Simulation summary

| formula | symmetry | method | remark | average volume per atom [Å³ per atom] | experiment |
|---|---|---|---|---|---|
| Sr$_{2}$Ca$_{3}$Bi$_{2}$O$_{2}$ | #115 | SCAN | - | 26 | - |
| AsNO | #9 | vdW-DF2 | - | 16 | - |
| SrNa$_{2}$Se$_{2}$ | #164 | BEEF-vdW | - | 29 | - |
| MgSnCoF$_{6}$ | #149 | HSE06 | - | 14 | - |
| BaYCuSe$_{3}$ | #11 | PBEsol | - | 26 | - |
| ZrTa$_{2}$Nb$_{3}$ | #123 | PBEsol | - | 18 | - |
| HfTiSe2Te2 | Cm | rVV10 | - | 27 | - |
| Fr$_{4}$HfTe$_{4}$ | #42 | r2SCAN | - | 54 | - |
| Mg$_{3}$Zr$_{4}$ | #176 | PBEsol | - | 22 | - |
| BaPt$_{2}$Cu$_{3}$ | #191 | r2SCAN | - | 18 | - |
| TiV5 | Cmmm | PBEsol | - | 14 | - |
| TiNi$_{5}$ | #216 | r2SCAN+rVV10 | - | 11 | - |
| Cd$_{3}$HgBeSTe$_{4}$ | #6 | PET-OMAD-S (machine-learned potential) | - | 30 | - |
| Nb$_{3}$Cu | #223 | PBEsol | - | 16 | - |
| V$_{6}$WO$_{12}$ | #148 | r2SCAN | - | 10 | - |
| Ti$_{3}$IrO | #63 | SevenNet-0 (machine-learned potential) | doubtful: it relaxed to a cell whose proportions differ from the given one's by over 8% | 14 | - |
| CsInBiH | #156 | HSE06 | - | 34 | - |
| Ti$_{8}$Co$_{5}$Ir$_{3}$ | #139 | PBEsol | - | 14 | - |
| Sc$_{5}$SiTe$_{5}$ | #12 | r2SCAN | - | 27 | - |
| MoPd$_{6}$Zn | #123 | PBEsol | - | 14 | - |
| BaY$_{2}$O$_{2}$ | #139 | r2SCAN | - | 29 | - |
| BaAg$_{2}$GeSeS$_{3}$ | #8 | r2SCAN | - | 24 | - |
| SrGaN | #129 | PBEsol | - | 18 | - |
| AgCuTl$_{2}$Cl$_{6}$ | #139 | PBEsol | - | 23 | - |
| HgZnSSe | #8 | PET-MAD-S 1.6+D3(BJ) (machine-learned potential) | - | 24 | - |
| Fe$_{2}$Pd$_{5}$ | #15 | PBEsol | - | 14 | - |
| Au$_{4}$Ag$_{3}$Al | #123 | EAM (force field) | doubtful: it relaxed to a cell whose proportions differ from the given one's by over 8% | 17 | - |
| CaLa$_{2}$Pt$_{2}$PdSn$_{3}$ | #38 | r2SCAN | - | 23 | - |
| Li$_{2}$Cd$_{2}$Ti | #83 | PBEsol | - | 17 | - |
| Sn$_{3}$Ge$_{3}$Si$_{4}$ | #44 | r2SCAN | - | 25 | - |
| CdSe | #136 | LDA | - | 28 | CdSe (P63mc): volume = 28.05 Å³/atom (diffraction) |
| IrPd$_{2}$Sn$_{4}$ | #166 | r2SCAN | - | 21 | - |